Simulation summary

PBEsol+DMFT predicts that ScVO4 [Cmcm] has a calculated band gap of 3.90 eV. As measured, ScVO4 (I41/amd) has an optical gap of 3.49 eV (77 K, lowest band of the luminescence excitation spectrum). MN15 gives Sn₂Bi₂STe₄ [R3m] a calculated band gap of 1.58 eV.